| formula | symmetry | system | theory | remark | highest zone-center phonon [cm-1] | expt. |
|---|---|---|---|---|---|---|
| B2Al5P2As5 | R3m | - | PET-MAD-S 1.6 (machine-learned potential) | without LO-TO splitting | 623 | - |
| tetragonal niobium arsenide | I4₁md, #109 | +3.6% uniaxial strain along [001], other dimensions held | PBEsol | doubtful: the k-mesh, or the interpolation on it, may be too coarse; without LO-TO splitting | 261 | NbAs (I41md): highest zone-centre phonon = 268 cm⁻¹ (at room temperature, by Raman spectroscopy, on a single crystal) |